## Ta₂NbCo₉ (space group P4/mmm, no. 123)
DFT (PBE) results
density of states N(E) averaged over approximately EF ± 0.4 eV: 1.075 states/eV per atom

## Co2NiAl (space group Pmmm)
r2SCAN+rVV10 results
density of states N(E) averaged over approximately EF ± 0.2 eV: 0.803 states/eV per atom
Fermi-surface average of vF: 2.728 10⁵ m/s
near-EF spin polarization: -56.01 %
highest spin moment of any atom: 1.579 μB

## Ag₂GaAlTe₄ (space group I4̄, no. 82)
DFT (PBEsol) results
hole effective mass mh* harmonically averaged over directions: 0.165 m_e

## Sn₂Pb₃Si₃ (space group P3m1, no. 156)
DFT (PBEsol) results
remark: doubtful: it includes the strain energy of another functional's geometry
ΔHf: 0.35 eV per atom

## Ta₄BC (space group P4/nbm, no. 125)
DFT (PBEsol) results
atomic volume: 13.0 Å^3/atom

## bcc magnesium metal
DFT (r2SCAN) results
atomic volume: 22.4 Å^3/atom
expt.: Mg (P63/mmc): volume = 23.24 Å³/atom (diffraction)

## In₂CrO₆ (space group P3̄1m, no. 162)
MACE-MPA-0+D3(BJ) (machine-learned potential) results
remark: without LO-TO splitting
ω_max(Γ): 578 cm-1

## Ga3AlO6 (space group R3), +1.5% biaxial strain in the (0001) plane
GFN1-xTB (tight binding) results
atomic volume: 10.5 Å^3/atom